Compound; Symmetry; Theory; Result; experiment
KNaNbOF5; Pna2_1, orthorhombic; r²SCAN; formation energy -3.2 eV atom⁻¹; -
ordered K0.5Na0.5TlCl2; P2/m, monoclinic; r2SCAN+rVV10; effective mass of electrons 0.72 m₀; -
Li4Ce3YSe8; R-3m, rhombohedral; r²SCAN; saturation magnetization 0.088 T; -
NaC10NF14; P-1, triclinic; r2SCAN+rVV10; atomic volume 11 Å^3/atom; volume = 11.76 Å³/atom (100 K, diffraction)